Simulation summary

Formula, Space group, System, experimental value, Theory, Remark, Result
Pt3SSe2Te3, -, sheet, -, rSCAN, doubtful, density of states N(E) averaged over approximately EF ± 0.2 eV 0.216 states/eV per atom
CdZnS2, P-6m2, started as P-6m2, -, HSE06@PBE, -, calculated minimum direct band gap 1.853 eV
CrMo2N4W, P3m1, -1% biaxial strain in the (0001) plane, -, PBE, doubtful, volume 9.6 A^3/atom
AgIn, P-6m2, -, -, RPBE, -, lowest ω_opt(Γ) (< 0 if imaginary) 61.16 cm-1
cubic aluminium fluoride, -, -, AlF3 (R-3c): volume 10.92 Å³/atom (diffraction), vdW-DF-cx, -, volume 12.0 A^3/atom
Pt2GeSi, Pmn21, +0.75% uniaxial strain along [010], -, PBEsol, -, longest Ge–X distance (X = first-shell neighbor) 2.957 Å; strain averaged over the two transverse directions -0.281 %
SrCd2As2, P-3m1, -, -, PBE+D3, -, volume 25.7 A^3/atom
CdZnO2, R3m, +3.38% shear strain between [11-20] and [0001], -, PBEsol, -, strain energy 0.853 meV atom⁻¹; shearing stress (τ) 0.583 GPa